- Ca2Gd2O5 in Cmcm, #63: r2SCAN maximum atomic magnetic moment μ_max 6.85 μB, J_s 0.00 T, energy of the lowest non-ferromagnetic order relative to the ferromagnetic state -2 meV per magnetic atom
- CuIrO3 in P2/m: r2SCAN (remark: the magnetic order is undecided) maximum atomic magnetic moment μ_max 0.39 μB, J_s 0.03 T, modulus of the electron spin polarization P(E_F) 33 %, energy of the lowest non-ferromagnetic order relative to the ferromagnetic state 2 meV per magnetic atom
- Nb12CrGa5C6 in Cm: r2SCAN maximum atomic magnetic moment μ_max 1.99 μB, J_s 0.00 T, modulus of the electron spin polarization P(E_F) 0.00 %, energy of the lowest non-ferromagnetic order relative to the ferromagnetic state -17 meV per magnetic atom
- O7RuTi2 in P63/mmc, #194: r2SCAN+rVV10 maximum atomic magnetic moment μ_max 0.65 μB, J_s 0.00 T, energy of the lowest non-ferromagnetic order relative to the ferromagnetic state -53 meV per magnetic atom
- Cu2Ni2O5 in P-3m1, #164: r2SCAN+U maximum atomic magnetic moment μ_max 1.63 μB, J_s 0.00 T, energy of the lowest non-ferromagnetic order relative to the ferromagnetic state -121 meV per magnetic atom
- SV in P63/mmc, #194: r2SCAN+rVV10 maximum atomic magnetic moment μ_max 2.19 μB, J_s 0.00 T, energy of the lowest non-ferromagnetic order relative to the ferromagnetic state -363.9 meV per magnetic atom
- Co8La3Tl2 in P-3m1, #164: r2SCAN (remark: the magnetic order is undecided) maximum atomic magnetic moment μ_max 1.74 μB, J_s 0.51 T, modulus of the electron spin polarization P(E_F) 68 %, energy of the lowest non-ferromagnetic order relative to the ferromagnetic state 1 meV per magnetic atom
- Bi2Ni2S5 in C2/m: r2SCAN+rVV10 maximum atomic magnetic moment μ_max 1.34 μB, J_s 0.00 T
- Mn3ZrS5 in Cmcm: r2SCAN+rVV10 maximum atomic magnetic moment μ_max 4.21 μB, J_s 0.00 T, energy of the lowest non-ferromagnetic order relative to the ferromagnetic state -82 meV per magnetic atom
- Ce3ErEuN5 in P-3m1, #164: r2SCAN (remark: 4f moments left out; the magnetic order is undecided) maximum atomic magnetic moment μ_max 6.52 μB, J_s 0.61 T, modulus of the electron spin polarization P(E_F) 75 %, energy of the lowest non-ferromagnetic order relative to the ferromagnetic state 0.0 meV per magnetic atom
- Fe2Nb4O13 in P-1, #2: r2SCAN+U+rVV10 maximum atomic magnetic moment μ_max 3.99 μB, J_s 0.00 T, energy of the lowest non-ferromagnetic order relative to the ferromagnetic state -13.3 meV per magnetic atom
- MnP in F-43m, #216: r2SCAN maximum atomic magnetic moment μ_max 3.79 μB, J_s 1.12 T, modulus of the electron spin polarization P(E_F) 100 %, energy of the lowest non-ferromagnetic order relative to the ferromagnetic state 6 meV per magnetic atom; vs measured: MnP (B31, Pnma): saturation moment per atom 0.6 μB (2S per Mn from saturation magnetization); MnP (Pnma): ordered moment 1.29 μB (for Mn, roughly, in the ferromagnetic phase)
- Cu2O4Ti in P21/c, #14: r2SCAN maximum atomic magnetic moment μ_max 0.57 μB, J_s 0.00 T, energy of the lowest non-ferromagnetic order relative to the ferromagnetic state -71.1 meV per magnetic atom
- Zr5FeAu2 in I4/mcm: r2SCAN maximum atomic magnetic moment μ_max 1.88 μB, J_s 0.00 T, modulus of the electron spin polarization P(E_F) 0.00 %, energy of the lowest non-ferromagnetic order relative to the ferromagnetic state -22 meV per magnetic atom
- ordered FeSn0.5Ge0.5 in P6mm, #183: r2SCAN (remark: the magnetic order is undecided) maximum atomic magnetic moment μ_max 2.62 μB, J_s 0.00 T, modulus of the electron spin polarization P(E_F) 0.00 %, energy of the lowest non-ferromagnetic order relative to the ferromagnetic state -2 meV per magnetic atom
- HgMnGeO4 in Pnma: r2SCAN+U+rVV10 maximum atomic magnetic moment μ_max 4.19 μB, J_s 0.00 T, energy of the lowest non-ferromagnetic order relative to the ferromagnetic state -8.8 meV per magnetic atom
- Al3CuO6 in P21/c, #14: r2SCAN maximum atomic magnetic moment μ_max 0.90 μB, J_s 0.00 T, energy of the lowest non-ferromagnetic order relative to the ferromagnetic state -105 meV per magnetic atom
- CuFeLu2O5 in R3m, #160: r2SCANh maximum atomic magnetic moment μ_max 3.86 μB, J_s 0.00 T, energy of the lowest non-ferromagnetic order relative to the ferromagnetic state -181 meV per magnetic atom
- BRhSc in P2/m, #10: r2SCAN (remark: the magnetic order is undecided) maximum atomic magnetic moment μ_max 0.10 μB, J_s 0.00 T, modulus of the electron spin polarization P(E_F) 0.00 %, energy of the lowest non-ferromagnetic order relative to the ferromagnetic state 3 meV per magnetic atom
- Al2FeRh in P4/mmm, #123: r2SCAN maximum atomic magnetic moment μ_max 2.14 μB, J_s 0.00 T, modulus of the electron spin polarization P(E_F) 0.00 %, energy of the lowest non-ferromagnetic order relative to the ferromagnetic state -48 meV per magnetic atom
- Fe3NS2 in I-4m2, #119: r2SCAN (remark: the magnetic order is undecided) maximum atomic magnetic moment μ_max 3.14 μB, J_s 0.00 T, modulus of the electron spin polarization P(E_F) 0.00 %
- FeGe3Ni2 in Pnma, #62: r2SCAN maximum atomic magnetic moment μ_max 1.93 μB, J_s 0.00 T, modulus of the electron spin polarization P(E_F) 0.00 %, energy of the lowest non-ferromagnetic order relative to the ferromagnetic state -32 meV per magnetic atom
- Cu2O4Th in I41/a, #88: r2SCAN+U maximum atomic magnetic moment μ_max 0.65 μB, J_s 0.00 T, energy of the lowest non-ferromagnetic order relative to the ferromagnetic state -8 meV per magnetic atom
- CEuNi3Sm4 in Cmcm, #63: r2SCAN (remark: 4f moments left out; the magnetic order is undecided) maximum atomic magnetic moment μ_max 7.13 μB, J_s 0.44 T, modulus of the electron spin polarization P(E_F) 15 %, energy of the lowest non-ferromagnetic order relative to the ferromagnetic state 0.0 meV per magnetic atom